Computed values

According to MACE-MPA-0 (machine-learned potential), tetragonal Ag1 Te2 Y1 in P-421m has a volume of 30 Å³/atom.
According to PET-MAD-S 1.6 (machine-learned potential), monoclinic Ba1 Se2 in C2/c has a volume of 34 Å³/atom. Measurements on it find a volume of 33.10 Å³/atom (diffraction).